DFT results

HSE06 hybrid DFT run on C14H8CuF4O5 in P-1 finished: highest Cu on-site moment magnitude within atom-centered spheres = 0.75 μ_B
r2SCAN meta-GGA run on Mg14NbCu in P-6m2 finished: volume dependence of the magnetic moment, ∂ln m/∂ln V = 7.24, hydrostatic bulk modulus = 44.0 GPa
r2SCAN meta-GGA run on LiSr3SbO6 in R-3c finished: size of the Sr NMR quadrupolar coupling C_Q = 32.3 MHz, highest NQR transition frequency for Sr = 5.17 MHz, principal component of the electric field gradient at the antimony site = -0.49 ×10²¹ V/m², Sb quadrupolar asymmetry parameter η_Q = 0.00, size of the Sb NMR quadrupolar coupling C_Q = 6.42 MHz, highest NQR transition frequency for Sb = 1.93 MHz
r2SCAN meta-GGA run on K2RuO3(OH)2 in P212121 finished: slope of E_g versus pressure = -12.7 meV/GPa, calculated band gap volume deformation potential = 0.39 eV, calculated slope of the minimum direct gap vs. ln(V/V_0) = 0.29 eV, volume dependence of the magnetic moment, ∂ln m/∂ln V = 0.05, hydrostatic bulk modulus = 30.4 GPa
r2SCAN+rVV10 shifted to the HSE06 gap run on FrZnCmTe3 in Cmcm finished: calculated absorption onset energy minus bandgap = 0.27 eV, E_onset (direct absorption, α = 10/μm) = 2.78 eV, optical absorption coefficient for vertical transitions at a wavelength of 589 nm = 0.00 per μm, ideal solar cell efficiency for a 0.5 μm thick absorber with direct absorption only = 13.1 %
r2SCAN meta-GGA run on HfPd2Bi in P4/mmm finished: Pd–Pd nearest-neighbor distance = 2.71 Å, closest Hf–Pd contact distance = 2.83 Å, closest Pd–Bi contact distance = 3.08 Å
HSE06 hybrid DFT run on KTl3Mn2Cl9 in P-3m1 finished: calculated band gap E_g = 0.00 eV
r2SCAN meta-GGA run on Ba2MgReN4 in P21/m finished: imaginary dielectric function ε_2 (interband only) at 0.5 eV = 9.4, imaginary dielectric function ε_2 (interband only) at 0.75 eV = 5.2, imaginary dielectric function ε_2 (interband only) at 1 eV = 4.0, imaginary dielectric function ε_2 (interband only) at 1.25 eV = 2.8, imaginary dielectric function ε_2 (interband only) at 1.5 eV = 1.9, imaginary dielectric function ε_2 (interband only) at 2 eV = 1.1
r2SCAN+rVV10 run on AuTeBr8 in P-1 finished: energy above the ground-state hull = 2 meV atom⁻¹, E_coh per atom = 2.08 eV/atom, density ρ = 4.92 g/cc, spin-orbit-corrected formation energy per atom = -0.264 eV/atom
r2SCAN meta-GGA run on Ag8SiS6 in Pna21 finished: hole effective mass along the c axis = 1.6 m₀, effective mass of holes in the a direction = 3.5 m₀, hole effective mass along the b axis = 4.0 m₀
r2SCAN meta-GGA run on La3Pt8Au in R3m finished: L* = 77, a* (CIELAB colour) = -1, b* = -2, C* (CIELAB color) = 2
r2SCAN+rVV10 run on CsLaFeZr6Cl18 in P-31c finished: V/N = 27.0 Å^3/atom; vs observed: volume 27.32 Å³/atom (diffraction)
r2SCAN meta-GGA run on V2AuAl in P4/mmm (remark: metallic, and in good metals electrons carry most of the heat) finished: bulk/shear modulus ratio = 3.01, longitudinal elastic wave velocity (v_l) = 4.80 km/s, transverse elastic wave velocity v_t = 2.30 km/s, v_m = 2.59 km/s, Debye temperature θ_D = 313 K, κ_min = 0.86 W/m-K
HSE06 hybrid DFT run on KAgSe in P4/nmm finished: calculated band gap E_g = 1.43 eV
r2SCAN meta-GGA run on MgPtAs in F-43m finished: Fermi-level DOS including spin-orbit effects = 0.41 per eV per atom
r2SCAN meta-GGA run on BaEr2ZnO5 in Pnma (remark: 4f levels left out) finished: energy above the ground-state hull = 1 meV atom⁻¹, density ρ = 8.46 g/cc
r2SCAN meta-GGA run on TiRhCu in I4mm finished: shear modulus μ = 54.6 GPa, E = 149 GPa, Poisson's ratio = 0.37, density ρ = 8.63 g/cc, hydrostatic bulk modulus = 186 GPa, universal anisotropic index = 5.9
r2SCAN+rVV10 run on TlSrPuBr6 in P-31c finished: μ_0M = 0.17 T
r2SCAN+rVV10 run on Mg(NH3)2I2 in C2/m finished: m_e* = 0.32 m₀
r2SCAN meta-GGA run on PdAg2Zn in P4/mmm finished: shear modulus μ = 46.3 GPa, E = 124 GPa, Poisson's ratio = 0.34, density ρ = 10.3 g/cc, hydrostatic bulk modulus = 128 GPa, universal anisotropic index = 0.83
r2SCAN meta-GGA run on CrCoRh2 in Pmmm finished: principal component of the electric field gradient at the chromium site = -1.79 ×10²¹ V/m², Cr quadrupolar asymmetry parameter η_Q = 0.53, size of the Cr NMR quadrupolar coupling C_Q = 6.49 MHz, highest NQR transition frequency for Cr = 3.40 MHz, principal component of the electric field gradient at the cobalt site = 1.32 ×10²¹ V/m², Co quadrupolar asymmetry parameter η_Q = 0.31
r2SCAN meta-GGA run on Li2CdPb in Fm-3m finished: L* = 92, a* (CIELAB colour) = -1, b* = 0.00, C* (CIELAB color) = 1
r2SCAN meta-GGA run on LiSr3BiO6 in C2/c finished: energy above the ground-state hull = 0.0 meV atom⁻¹, E_coh per atom = 4.74 eV/atom, density ρ = 5.84 g/cc, spin-orbit-corrected formation energy per atom = -2.312 eV/atom
HSE06 hybrid DFT run on trichlorosulfonium hexachloroantimonate in C2/m finished: calculated band gap E_g = 2.95 eV